DFT results

HSE06 gives rhombohedral C3LaLuN6 (R3c, no. 161) a calculated bandgap energy of 5.06 eV.

r2SCAN predicts that beta′-MoO3 (P2_1/c, no. 14) has a calculated bandgap energy of 1.95 eV. As measured, MoO3 (orthorhombic alpha-MoO3, Pnma) has a band gap of 3.2 eV.

r2SCAN predicts that tetragonal Ag5Ga6O12 (I-4, no. 82) (remark: the magnetic order is undecided) has a maximum on-site magnetic moment of 0.19 μ_B, a saturation magnetic polarisation Js of 0.04 T, a magnitude of the spin polarization at the Fermi level of 77 % and a min(E_non-FM) − EFM of 1 meV per magnetic atom.

r2SCAN predicts that orthorhombic CaCu2Ga5 (Immm, no. 71) has a heat of formation of -0.28 eV per atom.

r2SCAN gives orthorhombic AgAu2KPt2 (Cmmm, no. 65) a heat of formation of -0.07 eV per atom.

an optimally tuned hybrid with spin-orbit coupling predicts that tetragonal NaO6RbTa2 (P4/mmm, no. 123) has a calculated bandgap energy of 3.93 eV.

r2SCAN gives a (011)-oriented surface of orthorhombic CrLu2O6 (P2_12_12_1, no. 19) (on: anion) a H adsorption energy at an anion site of -2.39 eV.

r2SCAN+D4 gives trigonal HgIO6Sc (P-31c, no. 163) a total magnetic moment per atom of 0.00 μ_B/atom.

r2SCAN+U+rVV10 predicts that monoclinic Mn3O8Te2 (C2/m, no. 12) has a bulk modulus B0 of 58 GPa.

HSE06 predicts that monoclinic Fe2Ni13O16 (C2/m, no. 12) has a ρ_calc of 6.43 g cm⁻³ and a ΔE vs. competing phases of 40 meV/atom.

HSE06 gives orthorhombic Ag2O3 (Fdd2, no. 43) a calculated minimum direct band gap of 1.96 eV and a calculated band gap including spin-orbit coupling of 1.71 eV.

r2SCAN gives the (010) surface of Y2PdSn6 (Cmmm) a surface energy γ of 0.86 J/m^2.